Simulation summary

LAK predicts that ordered InTe0.25Se0.25S0.5 [P3m1, trigonal] has an electron effective mass m* of 0.14 m_e. MACE-MPA-0 (machine-learned potential) gives NbCrN2 [P3m1, trigonal] (remark: without LO-TO splitting) an ω_max(Γ) of 535 cm^-1. RPBE gives InCoAu [P63/mmc, hexagonal] a magnetic moment of 0.28 μB/atom. optB88-vdW predicts that InAgAsCl [I212121, orthorhombic] has a calculated energy gap of 0.00 eV. PBE0@PBE predicts that alpha-quartz SiO2 (biaxial ε_∥ = +1.6%, (0001) plane) has a calculated lowest direct bandgap of 8.528 eV. When unstrained SiO2 (P42/mnm) is measured, the optical gap is 8.75 eV (single crystal, 290 K, optical absorption threshold). PET-OMat-S+D3(BJ) (machine-learned potential) predicts that ordered ZnTe0.75S0.25 [Cm, monoclinic] has an average volume per atom of 25.9 Å^3/atom. GGA-PBEsol gives Ag4Cu5Sn2Sb [Cm] (-4.5% biaxial strain in the (001) plane) an a-axis length of 13.83 Å, a unit cell dimension b of 3.918 Å, a c of 7.968 Å, a calculated density of 9.799 g/cm^3, an average nearest-neighbor distance of 2.671 Å and a minimum distance from Sb to its nearest neighbors of 2.634 Å. GGA-PBEsol gives La2TaAsO8 [Cm] (-3% biaxial strain in the (001) plane) a longest O–neighbour distance in the first coordination sphere of 1.983 Å and an out-of-plane strain ε_⊥ for the (001) orientation of 4.231 %. EAM (force field) gives FeCo3Ni [Cm] (-0.75% biaxial strain in the (001) plane) an average volume per atom of 11.1 Å^3/atom. LDA predicts that SnIn5 [R32, rhombohedral] has an electronic density of states near the Fermi level (within about 0.2 eV) of 0.443 states/eV per atom. SevenNet-0 (machine-learned potential) gives Al2NP [R3m] an average volume per atom of 14.9 Å^3/atom. HSE03 predicts that YSc4GaN6 [Cmmm] has a calculated lowest direct bandgap of 1.235 eV.